Simulation summary

| Compound | Symmetry | System | Method | Volume [Å3/atom] | experimental value |
|---|---|---|---|---|---|
| elpasolite K₂NaCrF₆ | - | - | DFT-PBE | 15 | volume 14.17 Å³/atom (293 K, diffraction) |
| AlLuTa₂O₈ | P2, monoclinic | - | MACE-MPA-0 (machine-learned potential) | 12 | - |
| MgZn₂O₃ | C222₁, orthorhombic | - | SevenNet-0 (machine-learned potential) | 12 | - |
| pyrite FeS₂ | Pa3̄, cubic | - | PET-OMat-S (machine-learned potential) | 13 | volume 13.25 Å³/atom (295 K, diffraction) |
| cubic KTaO₃ | - | (001) biaxial strain, ε = -2% | SevenNet-l3i5 (machine-learned potential) | 13 | unstrained KTaO3 (Pm-3m): volume 12.69 Å³/atom (298 K, diffraction) |
| PdRu | P4/mmm, tetragonal | - | DFT-PBEsol | 14 | - |
| WMo₂N₃ | Cmc2₁, orthorhombic | (001) biaxial strain, ε = +1.5% | DFT (r2SCAN) | 10 | - |
| Ti₃SiO₈ | C2/m, monoclinic | (001) biaxial strain, ε = -0.8% | DFT-PBE | 10 | - |
| ScAlGa2N4 | R3m | +1.6% biaxial strain in the (0001) plane | DFT-PBE | 10 | - |
| YCo₃AlSi | P6/mmm, hexagonal | - | MACE-MPA-0 (machine-learned potential) | 14 | - |
| Al4C2Ge | R3m | - | DFT (r2SCAN) | 14 | - |
| PbBi2TiO6 | R32 | at 6 GPa | DFT-PBE | 16 | - |
| PbSi₅C₆ | P3m1, trigonal | - | PET-MAD-S 1.6 (machine-learned potential) | 12 | - |
| Ti₂CoCu | P4/mmm, tetragonal | - | DFT-PBEsol | 13 | - |
| CuFe7C2 | P4/mmm | -1% biaxial strain in the (001) plane | DFT (LDA) | 10 | - |
| paraelectric SbSI | Pnma | -1.2% uniaxial strain along [010] | r2SCAN+rVV10 | 30 | unstrained SbSI (Pnma): volume 29.73 Å³/atom (diffraction) |
| Sn₄S₇Te | R3m, rhombohedral | - | DFT (LDA) | 24 | - |
| WCu | P4/mmm, tetragonal | - | DFT-PBE | 14 | - |
| TlF | Pm3̄m, cubic | - | DFT (r2SCAN) | 19 | TlF (Pma2): volume 20.52 Å³/atom (diffraction) |
| 2H-GaAs | - | - | SCAN | 23 | GaAs (F-43m): volume 22.59 Å³/atom (diffraction) |
| Sn₂S₃Se | Cm, monoclinic | (100) biaxial strain, ε = -1.5% | PBE+D3(BJ) | 23 | - |
| Zn₂SnSiO₆ | R3, rhombohedral | - | PET-OMAD-S (machine-learned potential) | 10 | - |
| RuAl | P213 | - | DFT (LDA) | 13 | RuAl (Pm-3m): volume 13.39 Å³/atom (diffraction) |
| rutile GeO2 | P42/mnm | - | PET-OMat-S (machine-learned potential) | 10 | volume 9.26 Å³/atom (diffraction) |
| LiSbTe₂ | Fd3̄m, cubic | - | PET-OMat-S (machine-learned potential) | 29 | - |
| TlAlPAs | R3m, rhombohedral | - | PBEsol+D3 | 25 | - |
| Hg₂ZnS₃ | C2, monoclinic | - | PET-OMat-S (machine-learned potential) | 26 | - |
| BeCd₄Zn₃Te₈ | Pm, monoclinic | (100) biaxial strain, ε = -1% | PET-MAD-S 1.6 (machine-learned potential) | 31 | - |
| CSi₅ | C2/m, monoclinic | - | DFT (LDA) | 16 | - |
| Cs₄CdAsP | R3m, rhombohedral | - | DFT-PBEsol | 45 | - |
| RuNi₆Al | P4/mmm, tetragonal | -0.8% uniaxial deformation along [110] | SevenNet-0 (machine-learned potential) | 11 | - |
| In₂PAs | P4̄m2, tetragonal | - | r2SCAN+D3(BJ) | 27 | - |